First-principles data

Within PBEsol, In4Ir6ScZr3 (space group #6) is found to have a V/N of 18.4 Å³ per atom. InAl2Cu2Ni2 (space group #38) was studied in r2SCAN, where its V/N equals 13.1 Å³ per atom. Within PET-OMat-S (machine-learned potential), GaMnCuS3 (space group #1) is found to have a V/N of 19.9 Å³ per atom. Within PET-OMAD-S (machine-learned potential), AuYGe (space group #63) is found to have a V/N of 20.7 Å³ per atom. When AuYGe (P63mc) is measured, the volume is 20.52 Å³/atom (diffraction). Within OFR2, M'-TaLuO4 is found to have a V/N of 11.8 Å³ per atom. When it is measured, the volume is 11.92 Å³/atom (diffraction). MnTi4Zr (space group #12) was studied in r2SCAN, where its V/N equals 16.8 Å³ per atom. Within PBEsol, AlNiPdHf (space group #187) is found to have a V/N of 15.4 Å³ per atom. TmCo2Ge2 (space group I4/mmm) was studied in PET-OMat-S (machine-learned potential), where its V/N equals 15.6 Å³ per atom. Within MACE-MPA-0 (machine-learned potential), Pd6SeS (space group #38) is found to have a V/N of 16.5 Å³ per atom. Within Stillinger-Weber (force field), HgCd2SSe2 (space group #119) is found to have a V/N of 26.9 Å³ per atom. In2NSb (space group #26) was studied in PBEsol, where its V/N equals 23.5 Å³ per atom. Within PBEsol, NiCoIr2 (space group #119) is found to have a V/N of 12.2 Å³ per atom. Within PBEsol, HgCu2SiS2Te2 (space group #1) is found to have a V/N of 22.8 Å³ per atom. Sn2CaO3 (space group #62) was studied in HSE06+D3, where its V/N equals 18.2 Å³ per atom. Within PBEsol, Ga2AlP2Sb (space group Fmmm) is found to have a V/N of 18.8 Å³ per atom. Na3AuCo4O8 (space group Imm2) was studied in PBEsol, where its V/N equals 10.1 Å³ per atom. AlNiCa (space group #57) was studied in PBEsol, where its V/N equals 18.7 Å³ per atom. Within PET-OMat-S (machine-learned potential), Ba2RhNi2 (space group R-3m) is found to have a V/N of 29.9 Å³ per atom. Within PBEsol, Ni2YLaO5 (space group #6) is found to have a V/N of 12.0 Å³ per atom. Within MACE-MPA-0 (machine-learned potential), Nb2TiGe6 (space group #21) is found to have a V/N of 16.3 Å³ per atom. Within LDA, K2ICl (space group #123) is found to have a V/N of 34.6 Å³ per atom. Within PBEsol, Ba2RhH5 (space group I4mm) is found to have a V/N of 15.7 Å³ per atom. Hf4TeSe3H4I4 (space group R3m) was studied in HSE06+D3, where its V/N equals 21.0 Å³ per atom. GaTi3C (space group #63) was studied in HISS, where its V/N equals 13.7 Å³ per atom.